Simulation summary

When lithium metaarsenate [R-3c] (+1% biaxial strain parallel to (0001)) is calculated with GGA-PBEsol (remark: doubtful), the hole mass (harmonic mean over directions) is 1.446 m_e.
When Al2 Si2 Sr1 [P-3m1] (at 6 gigapascals) is calculated with RPBE, the density of states within about 0.2 eV of the Fermi level is 0.138 states/eV per atom.
When a sheet of SnSSe is calculated with HSE06, the ionization energy is 6.8 eV.
We ran GGA-PBE on AsNbSe4 [Cmmm] and found that its density is 5.320 g/cm³, its mean distance to the nearest neighbour is 2.594 Å, its lattice constant a is 8.920 Å, its lattice constant b is 9.113 Å, its lattice constant c is 3.715 Å and its mean distance from the As site to its 6 nearest neighbours is 2.678 Å.
We ran BLYP on TaNb2HfC3 [R3m] (remark: doubtful: it includes the strain energy of another functional's geometry) and found that its energy of formation is -0.7 eV/atom.
We ran PBE+rVV10L on O6 Pb2 Ta1 Ti1 [P4/mmm] (remark: doubtful: it includes the strain energy of another functional's geometry) and found that its energy of formation is -2.3 eV/atom.
We ran GGA-PBEsol on Si5C3Ge2 [R3m] (+1.12% shear strain between [0001] and [1-100]) and found that its density of states within about 0.2 eV of the Fermi level is 0.233 states/eV per atom, its energy relative to the unstrained cell is 0.112 meV/atom and its shear stress is 0.274 GPa.
When In3 Lu1 [Pm-3m] is calculated with r²SCAN (remark: doubtful), the mean Fermi velocity is 7.552 10⁵ m/s.
When La2 Lu1 O6 Y1 [Pm] (-0.8% biaxial strain parallel to (100)) is calculated with GGA-PBE (remark: doubtful), the hole mass (harmonic mean over directions) is 6.474 m_e.
When Al2PAs [P-4m2] is calculated with GGA-PBEsol, the energy of formation is -0.5 eV/atom.
When Cd1 Mg2 O4 Zn1 [Pm] (under +3.38% shear between [001] and [010]) is calculated with r²SCAN, the calculated band gap is 1.6 eV.
We ran GGA-PBE on a two-dimensional (2D) nanosheet of bismuth trichloride and found that its energy of formation is -1.0 eV/atom.
When h-BTO is calculated with rigid-ion Morse (force field), the volume is 13 Å³/atom. As measured, it has a volume of 13.21 Å³/atom (296 K, diffraction).
When InGaN2 [P3m1] is calculated with r²SCAN, the volume is 14 Å³/atom.
We ran GGA-PBE on cotunnite hafnia (biaxially strained by +2% in the (010) plane, cell otherwise fixed) and found that its calculated band gap is 3.2 eV. When HfO2 (phase not stated) is measured, the band gap is 6.0 eV (gate dielectric).
We ran PET-OMAD-S (machine-learned potential) on TaNbW2 [C2/m] (C2/m order with 44% unlike pairs) and found that its energy relative to the P2/m order is -1.601 meV/atom.